DFT results

## tetragonal Pb₂SnHfO₆ (P4/mmm)
DFT-PBE results
remark: doubtful
orientationally averaged effective hole mass (harmonic average): 1.562 mₑ

## elpasolite cesium sodium indium chloride, +1.6% biaxial strain in the (001) plane, other dimensions held
optB88-vdW results
remark: doubtful
orientationally averaged effective hole mass (harmonic average): 1.715 mₑ

## corundum-type Mg₄Ta₂O₉, -2.4% biaxial strain in the (11-20) plane
DFT-r2SCAN results
orientationally averaged effective hole mass (harmonic average): 1.256 mₑ
energy relative to the unstrained structure: 13.05 meV atom⁻¹
mean biaxial stress (tension positive): -8.114 GPa

## monoclinic SnGe₃Si₂N₈ (Pm), +2.4% uniaxial strain along [100], other dimensions held
DFT-PBEsol results
remark: doubtful
orientationally averaged effective hole mass (harmonic average): 1.655 mₑ
energy relative to the unstrained structure: 5.772 meV atom⁻¹

## tetragonal Ba₂ZrTiO₆ (P4/mmm), -1% uniaxial strain along [001]
DFT-PBEsol results
remark: doubtful
orientationally averaged effective hole mass (harmonic average): 1.270 mₑ

## cubic tungsten dinitride (Fd-3m), +1.5% uniaxial strain along [001]
DFT-PBE results
remark: doubtful
orientationally averaged effective hole mass (harmonic average): 0.227 mₑ

## cubic cesium lead bromide (Pm-3m), +2.25% shear strain between [001] and [110]
DFT-PBE results
orientationally averaged effective hole mass (harmonic average): 0.181 mₑ
energy relative to the unstrained structure: 0.294 meV atom⁻¹
tangential stress: 0.096 GPa
experiment: unstrained CsPbBr3 (Pnma): hole mass = 0.24 m_e (single crystal, angle-resolved photoelectron spectroscopy)

## SnGe4STe4 (R3m), +1.5% uniaxial strain along [11-20], other dimensions held
rev-vdW-DF2 results
remark: doubtful
orientationally averaged effective hole mass (harmonic average): 0.201 mₑ

## Zr2SnHfO8 (I-42m)
DFT-PBE results
orientationally averaged effective hole mass (harmonic average): 1.600 mₑ

## monoclinic Hf₃ZrS₆Se₂ (Pm), +1.5% biaxial strain in the (001) plane
PBE+D3(BJ) results
orientationally averaged effective hole mass (harmonic average): 0.603 mₑ
energy relative to the unstrained structure: 4.576 meV atom⁻¹
mean biaxial stress (tension positive): 2.252 GPa

## rhombohedral Si₃Ge₃N₈ (R3), +1.5% uniaxial strain along [0001]
DFT-PBEsol results
remark: doubtful
orientationally averaged effective hole mass (harmonic average): 1.292 mₑ

## zinc-blende boron phosphide
WC results
orientationally averaged effective hole mass (harmonic average): 0.279 mₑ

## Pb4SnS4Se (R3m)
DFT-PBE results
remark: doubtful: the gap is so narrow that the bands may be inverted
orientationally averaged effective hole mass (harmonic average): 0.114 mₑ

## Mg3ZnO4 (C2/m), +4.5% shear strain between [100] and [010]
DFT-PBEsol results
orientationally averaged effective hole mass (harmonic average): 1.226 mₑ
energy relative to the unstrained structure: 5.388 meV atom⁻¹
tangential stress: 4.103 GPa

## orthorhombic antimony sulfobromide (Pnma), +2% biaxial strain in the (010) plane, other dimensions held
PBE+D3(BJ) results
orientationally averaged effective hole mass (harmonic average): 0.790 mₑ
energy relative to the unstrained structure: 2.536 meV atom⁻¹
mean biaxial stress (tension positive): 0.785 GPa

## tetragonal BTO (P4mm), +1.2% biaxial strain in the (110) plane
DFT-r2SCAN results
remark: doubtful
orientationally averaged effective hole mass (harmonic average): 1.263 mₑ